DFT results

We ran r2SCAN meta-GGA on BaAu₂VSe₄ (#23) (ferromagnetic) (remark: doubtful: it includes the strain energy of another functional's geometry) and found that its energy of formation is -0.89 eV/atom.
We ran r2SCAN meta-GGA on RhAu₅ (#12) (remark: doubtful: the k-mesh, or the interpolation on it, may be too coarse) and found that its lattice constant a is 12.32 Å, its lattice constant b is 2.863 Å, its lattice constant c is 5.922 Å and its mean distance to the nearest neighbour is 2.822 Å.
When C₃H₅NSe₂ (#2) is calculated with HSE06+D3(BJ), the theoretical smallest direct gap is 3.594 eV.
We ran SCAN+rVV10 on Sr₆TeS₄Se (#12) (at 0.5 GPa) and found that its theoretical smallest direct gap is 2.799 eV.
We ran HSE06 hybrid DFT on Pd₃Cd (#194) and found that its energy of formation is -0.38 eV/atom.
We ran RPA@r²SCAN on Ni₂N (#136) and found that its energy of formation is 0.30 eV/atom.
We ran r2SCAN meta-GGA on Mo₈Ir (#139) and found that its density of states within about 0.2 eV of the Fermi level is 0.928 states/eV per atom.
We ran vdW-DF-cx on BaPd₃Ge (#74) and found that its density of states within about 0.2 eV of the Fermi level is 0.445 states/eV per atom.
When hexagonal-diamond Ge (#194) (+4.5% (112̄0) biaxial strain, out-of-plane dimension fixed) is calculated with DFT (PBEsol), the energy relative to the unstrained cell is 43.66 meV/atom and the mean in-plane stress, positive in tension is 6.218 GPa.
We ran AM05 on Ti2C (P-3m1) and found that its density of states within about 0.2 eV of the Fermi level is 0.750 states/eV per atom and its mean Fermi velocity is 2.476 10⁵ m/s.
We ran r2SCAN meta-GGA on FeIr₄In₃ (#123) (biaxial ε_∥ = +1.2%, (001) plane) and found that its volume is 16.0 Å³/atom.
When NbVMo₄ (#11) (+2.4% (001) biaxial strain, out-of-plane dimension fixed) is calculated with HSE06 hybrid DFT, the density of states within about 0.4 eV of the Fermi level is 0.470 states/eV per atom, the energy relative to the unstrained cell is 30.32 meV/atom and the mean in-plane stress, positive in tension is 12.46 GPa.
When GdCdAsO (#129) (biaxial ε_∥ = -0.8%, (001) plane) is calculated with PBEsol+SOC, the largest spin moment on one atom is 6.720 μB and the largest orbital moment on one atom, in size is 0.033 μB.
We ran PET-OMat-S+D3(BJ) (machine-learned potential) on C20H13Br2P (P-1) and found that its energy of formation is 0.01 eV/atom.
We ran MACE-MPA-0 (machine-learned potential) on LiCa₅Cd₅Sn (#44) and found that its shear modulus (Hill average) is 16.31 GPa, its Young's modulus (Hill average) is 40.71 GPa, its Poisson's ratio (Hill average) is 0.248, its longitudinal speed of sound in a polycrystal is 3.284 km/s, its transverse speed of sound in a polycrystal is 1.901 km/s and its elastic Debye temperature is 208.8 K.
We ran r2SCAN meta-GGA on SrAgTeBr (#129) (lattice parameters set to SrAgTeCl values) (remark: doubtful: two programs disagree under PBEsol) and found that its mean electron mass is 0.23 m_e.
We ran r2SCAN meta-GGA on Sc₅Sn₄ (#12) and found that its density of states within about 0.2 eV of the Fermi level is 0.647 states/eV per atom, its shear modulus (Hill average) is 40.87 GPa, its Young's modulus (Hill average) is 103.1 GPa, its Poisson's ratio (Hill average) is 0.262, its longitudinal speed of sound in a polycrystal is 4.746 km/s and its transverse speed of sound in a polycrystal is 2.697 km/s.
When Y₂CoNi₃Si₄ (#115) (biaxial ε_∥ = +0.5%, (100) plane) is calculated with DFT (PBEsol), the density of states within about 0.2 eV of the Fermi level is 0.525 states/eV per atom, the spin polarisation near the Fermi level is 4.25 %, the largest spin moment on one atom is 0.413 μB, the energy relative to the unstrained cell is 0.642 meV/atom and the mean in-plane stress, positive in tension is 1.512 GPa.
When GeGaBiSe (P3m1) is calculated with BLYP+D3 (remark: doubtful: it relaxed to a cell whose proportions differ from the given one's by over 8%), the mean electron mass is 0.18 m_e.
When AgZnTe₂ (#43) is calculated with PET-OMAD-S (machine-learned potential), the volume is 29.0 Å³/atom.
When IrN₂ (#14) (uniaxial strain ∥ [010]: +1%) is calculated with MS1, the hole mass (harmonic mean over directions) is 0.392 m_e.
When V₃O (#121) is calculated with HSE06 hybrid DFT, the theoretical band gap is 0.00 eV.
We ran PBEsol+SOC on L12 TiCo₃ and found that its net moment is 0.58 μB/atom.
We ran MACE-MPA-0 (machine-learned potential) on Zr₂GaSe₄ (#10) (remark: without LO-TO splitting) and found that its top optical phonon is 212 cm-1.
We ran PBEsol+SOC on Pd₂PtNi₉ (#123) and found that its net moment is 0.59 μB/atom.
When AgAu₄PdSn₂ (#6) is calculated with r2SCAN meta-GGA, the theoretical band gap is 0.00 eV.
We ran MACE-MPA-0 (machine-learned potential) on NaCaCoH₆ (#216) and found that its volume is 9.5 Å³/atom.
We ran DFT-LDA on SiS₂ (#182) and found that its volume is 26.9 Å³/atom. When SiS2 (I-42d) is measured, the volume is 21.34 Å³/atom (diffraction).
We ran r2SCAN meta-GGA on HfTi₃Ge₂ (#164) (remark: doubtful: the average over energy may be far from the value at the Fermi level itself, and can even change the other way) and found that its density of states within about 0.4 eV of the Fermi level is 0.626 states/eV per atom.
When In₃S₄ (#65) is calculated with N12-SX, the theoretical band gap is 0.00 eV.
When ZrIrCo₄ (#216) is calculated with PET-OMat-S (machine-learned potential), the bulk modulus is 190 GPa.
We ran MACE-MPA-0 (machine-learned potential) on NiPdTi₂ (#6) (remark: doubtful) and found that its lowest optical phonon at the zone centre (negative if imaginary) is 88.07 cm⁻¹.